According to DFT-PBE, an AuIn2Sn2(010) slab (Fmm2, no. 42) (thickness t = 9.7 Å) (remark: doubtful: it includes the strain energy of another functional's geometry) has a surface formation energy of 0.25 J m⁻².

According to DFT (r2SCAN), CN2Ti3 (Cmmm, no. 65) has a formation energy of -1.70 eV/atom.

According to revPBE+D3, Si3Ge3N8 (R-3m) (remark: doubtful: it includes the strain energy of another functional's geometry) has an E_mix (ref. Si3N4 and Ge3N4, both Fd-3m) of -17.23 meV per atom.

At the DFT-PBE level, AuITe2 (Pmma, no. 51) shows a mean atomic volume of 32.3 Å3/atom. In experiments on AuITe2 (Pmma), the volume is 30.24 Å³/atom (diffraction).

According to DFT-PBE, Ge3Si (P63mc, no. 186) has a lattice parameter a of 4.012 angstrom, a cell length c of 13.17 angstrom, a volumetric mass density of 4.451 g/cm^3, an average nearest-neighbor distance of 2.453 angstrom and a smallest separation between two non-hydrogen atoms of 2.447 angstrom.

At the SCAN level, the O_N defect (next to 4 Ge) in Ge5N8Sn (R-3m, no. 166) (1-in-16 replacement) (remark: doubtful: it includes the strain energy of another functional's geometry) shows a ΔE_sub of -1.49 eV.

At the MACE-MPA-0 (machine-learned potential) level, AlCdIn2Ni4Zr2 (Amm2, no. 38) shows a formation energy of -0.28 eV/atom.

At the DFT-PBE level, an Al4As3Sb(11-20) slab (R3m, no. 160) (thickness t = 10.4 Å) shows an average nearest-neighbor distance of 2.492 angstrom, a film thickness measured between the outermost atomic centers of 9.384 angstrom and a smallest interatomic separation of 2.442 angstrom.

At the DFT (r2SCAN) level, the Hf_Nb defect in NbSi2 (P3112, no. 151) (1-in-9 replacement) shows an electronic DOS in a window of about ±0.4 eV centered on the Fermi energy of 0.283 states/eV per atom.

At the PET-MAD-S 1.6 (machine-learned potential) level, the neutral v_C defect (next to 3 Si and 1 Ti) in C2SiTi (R3m, no. 160) (64-atom supercell, referenced to the pure elements) shows a defect formation enthalpy ΔHf of 1.64 eV.

According to DFT-PBE, the Sn_Mo defect (next to 2 Mo, 2 S, 3 Se and 1 Te) in a sheet of Mo2SSe2Te (1-in-12 replacement) (remark: doubtful) has a work function φ of 5.08 eV.

According to DFT (LDA), a freestanding sheet of B2Hg3O6 (R-3c, no. 167) (2-layer stack) (remark: doubtful) has a mh* (harmonic average over directions) of 2.268 m0.

According to DFT-PBE, Nb substituting for Ti (site 3 of 3) in HfTi3C2N2 (Pm) (1 in 12) has a ΔE_sub of 0.90 eV.

At the DFT (LDA) level, a freestanding sheet of Pt3Se8V (P-3m1, no. 164) (2-layer stack) shows an electronic DOS in a window of about ±0.2 eV centered on the Fermi energy of 0.344 states/eV per atom, a spin polarisation of the electronic states near the Fermi level of 71.25 % and a maximum spin magnetic moment on a single atom of 1.467 μB.

According to WC, Au2Pb (I41/amd) has a mean atomic volume of 21.4 Å3/atom. Experiment gives Au2Pb (Fd-3m) a volume of 20.75 Å³/atom (diffraction).

At the PBE+rVV10L level, a MoTi(100) slab (Cmmm, no. 65) (thickness t = 7.9 Å) shows an electronic DOS in a window of about ±0.2 eV centered on the Fermi energy of 1.290 states/eV per atom.

According to DFT-PBE, a freestanding sheet of I6InTl5 has an average nearest-neighbor distance of 3.312 angstrom, a thickness t measured between outermost atomic centres of 3.401 angstrom, a lattice parameter a of 7.072 angstrom, a cell parameter along the b axis of 21.19 angstrom, an average distance between In and its 5 nearest neighbours of 3.474 angstrom and an average distance between Tl and its 5 nearest neighbours of 3.493 angstrom.

At the PBE0 level, AsGa6P3Sb2 (C2, no. 5) (remark: doubtful: it includes the strain energy of another functional's geometry) shows an E_mix (ref. Ga2PSb and Ga2PAs, both P-4m2) of 4.445 meV per atom.

According to DFT-PBEsol, a CdTe5Zn4(100) slab (I-4m2, no. 119) (thickness t = 4.4 Å) (remark: doubtful: it includes the strain energy of another functional's geometry) has a surface formation energy of 0.26 J m⁻².

At the MACE-MPA-0+D3(BJ) (machine-learned potential) level, HfS2Se2Sn (P2/m, no. 10) shows a B0 of 36 GPa.

According to r2SCAN+rVV10, PbSnCl4 (Pmn21) (remark: doubtful) has a mh* (harmonic average over directions) of 2.399 m0.

According to DFT-PBE, GaHfZr (Ima2, no. 46) has an electronic DOS in a window of about ±0.4 eV centered on the Fermi energy of 0.984 states/eV per atom.

At the PBEsol+U level, a freestanding sheet of MoO3SW (remark: doubtful) shows an ionization potential of 5.22 eV.

At the DFT (LDA) level, a MoSi6W2(001) slab (C222, no. 21) (thickness t = 19.8 Å) (remark: doubtful: it includes the strain energy of another functional's geometry) shows a surface formation energy of 2.31 J m⁻².